{"compound": "Nb₂C (diniobium carbide)", "space_group": "P-3m1, no. 164", "method": "MS1", "volume [Å³/atom]": 14.0}
{"compound": "BaSr₂NiO₄", "space_group": "C2/c, no. 15", "method": "r2SCAN meta-GGA", "volume [Å³/atom]": 16.5}
{"compound": "Ga₂B₂As₃Sb", "space_group": "R3m, no. 160", "method": "DFT-LDA", "volume [Å³/atom]": 18.7}
{"compound": "MnB (manganese monoboride)", "space_group": "Cmcm, no. 63", "measured": "MnB (Pnma): volume = 8.59 Å³/atom (300 K, diffraction)", "method": "vdW-DF-cx", "volume [Å³/atom]": 8.2}
{"compound": "CClF₃ (chlorotrifluoromethane)", "space_group": "Cmc2₁, no. 36", "system": "2 GPa", "method": "r2SCAN+D3(BJ)-ATM", "volume [Å³/atom]": 13.7}
{"compound": "Ga₂GeSe", "space_group": "I-42d, no. 122", "method": "HSE06 hybrid DFT", "volume [Å³/atom]": 24.0}
{"compound": "Mn₂Fe₂PdPt", "space_group": "P2/m, no. 10", "method": "HSE06 hybrid DFT", "remark": "not the ground state", "volume [Å³/atom]": 14.8}
{"compound": "Co₆In₂CN", "space_group": "Fm-3m, no. 225", "method": "r2SCAN meta-GGA", "volume [Å³/atom]": 11.2}
{"compound": "AgAuSn", "space_group": "R-3m, no. 166", "method": "GGA-PBEsol", "volume [Å³/atom]": 21.0}
{"compound": "BaPtSb", "space_group": "P-6m2, no. 187", "method": "GGA-PBEsol", "volume [Å³/atom]": 28.8}
{"compound": "MgYAu₄", "space_group": "F-43m, no. 216", "method": "HSE12s", "volume [Å³/atom]": 20.2}
{"compound": "YPd2Sn", "space_group": "Fm-3m", "measured": "volume = 18.96 Å³/atom (diffraction)", "method": "r2SCAN meta-GGA", "volume [Å³/atom]": 19.2}
{"compound": "Hf₂SnSe₆", "space_group": "P-3m1, no. 164", "method": "optB88-vdW", "volume [Å³/atom]": 26.1}
{"compound": "BaIrRhO₆", "space_group": "P312, no. 149", "system": "uniaxial strain ε = +0.5% along [0001]", "method": "HISS+SOC", "volume [Å³/atom]": 14.7}
{"compound": "ZnRh₃", "space_group": "I4/mmm, no. 139", "method": "optPBE-vdW", "volume [Å³/atom]": 14.1}
{"compound": "Mo₂CuAl₉", "space_group": "P312, no. 149", "method": "HSE06 hybrid DFT", "volume [Å³/atom]": 14.9}
{"compound": "Ba₂MgRh", "space_group": "R3m, no. 160", "method": "SCAN", "volume [Å³/atom]": 39.7}
{"compound": "Mg₂Rh₂P", "space_group": "P4/mbm, no. 127", "method": "HSEsol", "volume [Å³/atom]": 15.3}
{"compound": "Li₃InAl₂Se₆", "space_group": "I-4, no. 82", "method": "MACE-MPA-0 (machine-learned potential)", "volume [Å³/atom]": 24.8}
{"compound": "BaPtTe", "space_group": "I4₁md, no. 109", "method": "PET-OMat-S (machine-learned potential)", "volume [Å³/atom]": 29.9}
{"compound": "RbAu₃Si", "space_group": "R3m, no. 160", "method": "r2SCAN+SOC", "volume [Å³/atom]": 23.2}
{"compound": "HfZr3Ga2", "space_group": "Fmm2", "method": "MACE-MPA-0 (machine-learned potential)", "volume [Å³/atom]": 20.1}
{"compound": "TiO₂ (titanium dioxide)", "space_group": "R3m, no. 160", "measured": "TiO2 (P42/mnm): volume = 10.41 Å³/atom (diffraction)", "method": "r2SCAN+D3(BJ)", "volume [Å³/atom]": 11.3}
{"compound": "Hf₂SnSb₃", "space_group": "P-4m2, no. 115", "system": "(100) in-plane biaxial strain of +1.5%", "method": "HISS", "volume [Å³/atom]": 23.8}